DFT results

InGaN2 in R3m, #160, at 4 GPa / vdW-DF2 / calculated Eg (direct) 0.395 eV [expt.: In0.5Ga0.5N (alloy, wurtzite, P63mc): band gap = 1.75 eV (film, 295 K, optical absorption)]
TiSiO4 in Cmmm, #65 / DFT-HSE06 / calculated Eg (direct) 2.675 eV / hole effective mass (harmonic mean over directions) 1.724 m₀
MgCdZn4O6 in P3m1, #156 / DFT-HSE06 / calculated Eg (direct) 1.805 eV
Ga2PSb in P-4m2 / mTASK / calculated Eg (direct) 1.071 eV
MgTe in F-43m, #216, -1% uniaxial strain along [001] / HSE12 / calculated Eg (direct) 3.504 eV [expt.: unstrained MgTe (F-43m): band gap = 3.5 eV (quoted in the Experimental column of Table 1)]
Al5PSb4 in R3m, #160, at 1.5 GPa / DFT (LDA) / calculated Eg (direct) 0.238 eV
MgCdO2 in R3m, #160, at 8 GPa / evGW@r²SCAN / calculated Eg (direct) 2.856 eV
Sr2AuN in R-3m, #166 / DFT (LDA) / calculated Eg (direct) 0.554 eV